| Crystal | Symmetry | System | measured | Theory | Remark | Result |
|---|---|---|---|---|---|---|
| Se<sub>2</sub>Te<sub>2</sub>TiZr | - | freestanding sheet | - | HSE03 | doubtful: it includes the strain energy of another functional's geometry | mixing enthalpy ΔH<sub>mix</sub> with respect to ZrTiSe<sub>4</sub> and ZrTiTe<sub>4</sub> in the same 2D structure 10.41 meV per atom |
| PSnSr(001) surface | P4/nmm, #129 | 8.9 Å film | - | MACE-MPA-0 (machine-learned potential) | - | γ<sub>surf</sub> 0.72 J/m² |
| HfNiSi | I-4m2, #119 | aluminum incorporated on the silicon sublattice (Al<sub>Si</sub>), under -0.75% of biaxial strain in the (001) plane (on the ordered crystal's own axes), 1 in 8 | - | DFT-PBE | - | a-axis lattice constant 4.059 Å; c 5.862 Å; mean dopant–neighbour distance over the 4 closest atoms 2.532 Å; change in average atomic volume 0.796 % |
| Al<sub>2</sub>MgSi<sub>2</sub>(11-20) surface | P-3m1, #164 | 4.1 Å film | - | DFT (LDA) | doubtful: it includes the strain energy of another functional's geometry | γ<sub>surf</sub> 1.01 J/m² |
| B2 AlSc(110) surface | Pm-3m, #221 | 7.1 Å film | - | WC | - | calculated bandgap 0.00 eV |
| AlAs<sub>3</sub>Ga<sub>2</sub>(010) surface | Imm2, #44 | 12.2 Å film | - | MACE-MPA-0 (machine-learned potential) | - | γ<sub>surf</sub> 0.55 J/m² |
| BiIn | P4/nmm, #129 | - | volume 29.88 Å³/atom (diffraction) | DFT-PBE | - | volume per atom 31.3 Å^3/atom |
| wolframite-type ScTaO4 | P2/c | (001) surface, 5.1 Å film | - | DFT-PBEsol | - | calculated E<sub>g</sub>^dir 2.909 eV |
| monoclinic HfO<sub>2</sub>(010) surface | - | 10.3 Å film | - | DFT-HSE06 | - | ionization energy 4.60 eV |
| CoP | Pnma | - | - | DFT-PBEsol | - | density of states within about 0.2 eV of the Fermi energy 0.496 states/eV per atom |
| Co<sub>3</sub>Fe | P2/m, #10 | - | - | DFT (LDA) | - | density of states within about 0.2 eV of the Fermi energy 0.955 states/eV per atom; spin polarization P close to the Fermi level -68.29 %; highest spin moment of any atom 2.599 Bohr magnetons |
| In5P4As | Cm | neutral As-on-In antisite (site 2 of 5), 30-atom cell | - | PBE+D3 | - | calculated E<sub>gap</sub> (HOMO-LUMO) 0.199 eV |
| HfSiO4 | Cmmm | (010) surface, 9.8 Å film | - | DFT-PBE | - | EA 5.67 eV |
| O<sub>6</sub>SnSr<sub>2</sub>Zr | I4/m, #87 | nitrogen incorporated on the oxygen sublattice (N<sub>O</sub>) (6-fold site), 16.7% N | - | DFT-r2SCAN | - | total spin magnetic moment of the cell 1 Bohr magnetons |
| CNZr<sub>2</sub>(100) surface | P4/nmm, #129 | 9.8 Å film | - | SevenNet-0 (machine-learned potential) | - | γ<sub>surf</sub> 2.49 J/m² |
| h-NSc(11-20) surface | - | 9.2 Å film | - | LAK | - | ionization energy 3.27 eV |